Simulation summary

| crystal | symmetry | case | method | calculated band gap [eV] | experimental value |
|---|---|---|---|---|---|
| Au3Zn3Ga2 | Amm2 | - | rev-vdW-DF2 | 0.00 | - |
| InGaSb2 | P3m1 | at 3 GPa | GGA-PBE | 0.00 | Ga0.5In0.5Sb (alloy, F-43m) at ambient pressure: band gap 0.43 eV |
| Sr2HfPbO6 | Fm-3m | - | RPBE | 2.73 | - |
| ZrSn2S6 | - | sheet | optB86b-vdW | 0.95 | - |
| NbS2 | - | sheet, -3% uniaxial strain in its plane, at right angles to a shortest lattice vector | GGA-PBE | 0.00 | - |
| Cu2GaAlO4 | P-3m1 | -1% uniaxial strain along [11-20] | DFT-LDA | 1.39 | unstrained CuAl0.5Ga0.5O2 (alloy, R-3m): band gap 2.84 eV (optical absorption) |
| SrLa2ZrO6 | #14 | - | GGA-PBE | 2.76 | - |
| BaCaZrNbO6 | #216 | - | GGA-PBE | 0.00 | - |